Simulation summary

We ran r2SCAN on ZnInAsSe in R3m, no. 160 and found that its r2SCAN-calculated ε_inf is 9.01. We ran r2SCAN on PrPd3Zn2 in P6/mmm, no. 191 and found that its V/N is 18 Å^3/atom. When La2PuO6 in Immm, no. 71 is calculated with r2SCAN (remark: the magnetic order is undecided), the net magnetic moment μ is 0.2 μB per atom. We ran r2SCAN+rVV10 on Tb10In3Sb3 in P-62m, no. 189 and found that its V/N is 28 Å^3/atom. We ran r2SCAN+U on CaLaMgWO6 in Pc, no. 7 and found that its theoretical minimum vertical gap between the valence and conduction bands is 1.49 eV and its theoretical E_gap with SO coupling is 1.40 eV. We ran PBEsol on GdAuZn2 in Cmcm, no. 63 and found that its theoretical band-gap energy is 0.0 eV. We ran HSE06 on Ag3AuTe2 in I4132 and found that its theoretical band-gap energy is 0.6 eV. In the lab, it shows a band gap of 0.58 eV (cubic petzite, powder, 300 K, UV-Vis-NIR diffuse reflectance). When a S interstitial in MgBeSn2P4 in I-4, no. 82 is calculated with the study of a defect in HSE06 (with r2SCAN's lattice and size correction), the donor level below the CBM (HSE06) is 1.74 eV and the deepest defect energy level above the VBM or below the CBM, whichever is closer (DFT-HSE06) is 0.16 eV. When ordered CuGa0.5Al0.5Te2 in I-42m, no. 121 is calculated with r2SCAN+rVV10, the formation enthalpy is -0.3 eV per atom. When AuSi in Imma, no. 74 is calculated with r2SCAN, the formation enthalpy is 0.3 eV per atom. We ran r2SCAN on La2Ru(0001) surface in R-3m, no. 166 and found that its γ_surf is 0.3 J/m². We ran r2SCAN on Au8VO4(AsO4)7 in C2 and found that its formation enthalpy is -0.9 eV per atom.